[AM05] tetragonal SnRb₂H₅F (space group #107): average volume per atom = 18 Å^3/atom
[HSE12] tetragonal FeSc₂Mg (space group #123): average volume per atom = 19 Å^3/atom
[r²SCAN+rVV10] monoclinic NiMn₂PdPt₂Ru₂ (space group #12) (remark: doubtful): average volume per atom = 14 Å^3/atom
[mBEEF] trigonal SrNa₂O₂ (space group #164) (remark: doubtful: the cell isn't fully relaxed): average volume per atom = 15 Å^3/atom
[DFT (PBEsol)] cubic GaNiCoTa (space group #216): average volume per atom = 13 Å^3/atom
[r2SCAN meta-GGA] hexagonal CN (space group #186): average volume per atom = 6 Å^3/atom
[HSE06 hybrid DFT] tetragonal SnCoAg₂S₄ (space group #82): average volume per atom = 23 Å^3/atom
[DFT (PBEsol)] tetragonal Ni₈B₃C (space group #89), +2.4% biaxial strain in the (110) plane: average volume per atom = 9 Å^3/atom
[r²SCAN+D3(BJ)] triclinic C₈H₆BrN₃O₂ (space group #2), -2.4% biaxial strain in the (001) plane: average volume per atom = 10 Å^3/atom [expt.: unstrained C8H6BrN3O2 (P-1): volume = 11.27 Å³/atom (298 K, diffraction)]
[r2SCAN meta-GGA] tetragonal GaHg₂NaS₄ (space group #121), +1.5% biaxial strain in the (001) plane: average volume per atom = 25 Å^3/atom
[SevenNet-0 (machine-learned potential)] orthorhombic NiFeCaSi₂ (space group #22): average volume per atom = 15 Å^3/atom
[DFT (PBEsol)] cubic Co₇Mn (space group #225), at 3 GPa: average volume per atom = 10 Å^3/atom
[DFT (PBEsol)] monoclinic ZnHgSe₂ (space group #6): average volume per atom = 26 Å^3/atom
[r²SCAN+rVV10] hexagonal MoTa₂Te₆ (space group #187): average volume per atom = 28 Å^3/atom
[SevenNet-l3i5 (machine-learned potential)] Ti3CrN2 (space group Imma): average volume per atom = 12 Å^3/atom
[SOGGA] trigonal Ag₄Au₅Sb (space group #156), at 16 GPa: average volume per atom = 18 Å^3/atom
[HSE06 hybrid DFT] triclinic AlPS₂Se₂ (space group #1): average volume per atom = 25 Å^3/atom
[DFT (PBEsol)] monoclinic CoYF₅ (space group #15): average volume per atom = 14 Å^3/atom
[r²SCAN+rVV10] orthorhombic Ni₂Co₄WMo (space group #65), -2.4% biaxial strain in the (010) plane: average volume per atom = 11 Å^3/atom
[DFT (PBEsol)] orthorhombic AlMn₃Ta₂ (space group #65): average volume per atom = 13 Å^3/atom
[rev-vdW-DF2] trigonal SnGeTe₃ (space group #162): average volume per atom = 32 Å^3/atom
[SevenNet-l3i5 (machine-learned potential)] orthorhombic NpLi₃Se₄ (space group #69): average volume per atom = 21 Å^3/atom
[PBEsol+D3] rhombohedral Ga₂TeS (space group #160), -3% uniaxial strain along [1-100]: average volume per atom = 25 Å^3/atom
[DFT (PBEsol)] trigonal Cu₂Au₃ (space group #164), +2.4% uniaxial strain along [11-20]: average volume per atom = 16 Å^3/atom
[DFT (PBEsol)] rhombohedral TcCaF₆ (space group #148): average volume per atom = 18 Å^3/atom
[DFT (PBEsol)] tetragonal SnPb₃Se₂Te₂ (space group #123), -0.75% uniaxial strain along [110]: average volume per atom = 30 Å^3/atom
[r2SCAN meta-GGA] WFePt6 (space group P4/mmm): average volume per atom = 15 Å^3/atom
[PET-OMAD-S (machine-learned potential)] Mg2Zn2CdSe4Te (space group Cm), Cm order with 47% unlike pairs: average volume per atom = 26 Å^3/atom
[MACE-MPA-0 (machine-learned potential)] monoclinic CoCaS₂O₈ (space group #12), +0.5% uniaxial strain along [100]: average volume per atom = 13 Å^3/atom
[r2SCAN meta-GGA] rhombohedral Ta₅CN₄ (space group #166), at 4.5 GPa: average volume per atom = 11 Å^3/atom
[MS0] B2 InYb: average volume per atom = 27 Å^3/atom [expt.: volume = 28.05 Å³/atom (diffraction)]
[DFT (PBEsol)] rhombohedral InHgSbSe (space group #160): average volume per atom = 32 Å^3/atom